[PBE+D3(BJ)] NbTe2 (Pa-3, #205): volume = 26.2 Å³/atom [experimental value: NbTe2 (C2/m): volume 26.20 Å³/atom (diffraction)]
[bond-order (force field)] Cd6Te5Se (P31m), +1.6% biaxial strain in the (0001) plane: volume = 33.6 Å³/atom
[PET-OMat-S (machine-learned potential)] Ti2NiZnO6 (R3, #146): volume = 10.5 Å³/atom
[DFT-PBE] Zn3Cs2N2O (P6/mmm, #191): volume = 30.4 Å³/atom
[DFT-r2SCAN] Zn5Mg2O7 (R3m, #160), at 16 GPa: volume = 10.8 Å³/atom
[DFT-PBEsol] Zr3Si3N8 (R-3m, #166), +0.5% uniaxial strain along [11-20]: volume = 10.9 Å³/atom
[GFN1-xTB (tight binding)] diamond cubic Sn: volume = 34.4 Å³/atom [experimental value: volume 34.19 Å³/atom (diffraction)]
[PET-OMat-S (machine-learned potential)] MnTlF3 (Pm-3m, #221), +2.25% uniaxial strain along [001]: volume = 16.2 Å³/atom
[PET-OMat-S (machine-learned potential)] Zr2TaN3 (I4/mmm, #139): volume = 11.7 Å³/atom
[PET-MAD-S 1.6 (machine-learned potential)] Ge7Si (Pmm2, #25): volume = 22.5 Å³/atom
[MACE-MPA-0 (machine-learned potential)] Pt2Y2AsSb (R3m, #160): volume = 23.0 Å³/atom
[DFT-PBEsol] In2GaAs2Sb (Cm), +0.8% biaxial strain in the (100) plane: volume = 28.6 Å³/atom
[MACE-MPA-0 (machine-learned potential)] NbSe2F (Amm2, #38), at 8 GPa (remark: doubtful: it relaxed to a cell whose proportions differ from the given one's by over 8%): volume = 23.6 Å³/atom
[SevenNet-0 (machine-learned potential)] Nb3TaO8 (Pmmm, #47): volume = 12.2 Å³/atom
[rigid-ion Morse (force field)] Ba2ZrTiO6 (Fm-3m), +1.5% biaxial strain in the (001) plane: volume = 13.9 Å³/atom
[DFT-PBEsol] Pt4GeSi3 (Pm, #6): volume = 15.3 Å³/atom